[hybrid DFT (HSE06)] BaLaAu2Zn2 (P-3m1, no. 164): volume = 26 Å³/atom
[PET-OMAD-S (machine-learned potential)] NiCuSb2 (P-3m1, no. 164): volume = 18 Å³/atom; vs measured: volume 18.26 Å³/atom (diffraction)